PBE gives TiHfSe$_4$ in I$\bar{4}$m2 (pressurized to 5 GPa) an atomic volume of 22.4 Å3/atom. HSE06 predicts that 2H-SnS$_2$ (+0.5% uniaxial deformation along [1$\bar{1}$00]) has a computed band-gap energy of 1.86 eV. In experiments on unstrained SnS2 (P-3m1), the band gap is 2.34 eV (indirect absorption edge at 5-300 K). PBE predicts that InY$_2$As$_3$ in P$\bar{6}$m2 (remark: doubtful: it includes the strain energy of another functional's geometry) has a ΔE$_f$ of -0.87 eV atom⁻¹. r²SCAN predicts that SnHfO$_4$ in P4/mmm (pressurized to 12 GPa) has a volumetric strain of -4.247 %.